{"compound": "zinc-blende CdS", "space_group": "F-43m", "method": "PBEsol", "mean lattice thermal conductivity at 300 K [W/(m K)]": 15.60, "mean lattice thermal conductivity at 300 K with a single isotope of each element [W/(m K)]": 16.44, "lab value": "CdS (P63mc): thermal conductivity = 20 W/(m K) (300 K, approximate)"}
{"compound": "ordered In0.25Al0.75As", "space_group": "P-43m, #215", "system": "uniaxial strain ∥ [001]: +1.6%", "method": "PET-MAD-S 1.6 (machine-learned potential)", "mean lattice thermal conductivity at 300 K [W/(m K)]": 27.82, "lattice thermal conductivity across the c axis at 300 K [W/(m K)]": 27.69, "lattice thermal conductivity along the c axis at 300 K [W/(m K)]": 28.08, "mean lattice thermal conductivity at 300 K with a single isotope of each element [W/(m K)]": 27.89}
{"compound": "beta-HgS", "method": "PBEsol", "mean lattice thermal conductivity at 300 K [W/(m K)]": 1.649, "mean lattice thermal conductivity at 300 K with a single isotope of each element [W/(m K)]": 1.653}
{"compound": "1T-SnS2", "method": "r²SCAN+D3(BJ)", "remark": "doubtful: two programs disagree under rVV10", "mean lattice thermal conductivity at 300 K [W/(m K)]": 11.41, "lattice thermal conductivity across the c axis at 300 K [W/(m K)]": 16.10, "lattice thermal conductivity along the c axis at 300 K [W/(m K)]": 2.026, "mean lattice thermal conductivity at 300 K with a single isotope of each element [W/(m K)]": 11.66, "lab value": "SnS2 (P-3m1): thermal conductivity = 3.45 W/(m K) (nanostructure, 16 nm, in the basal plane, 295 K, microfabricated thermoelectric measurement platform)"}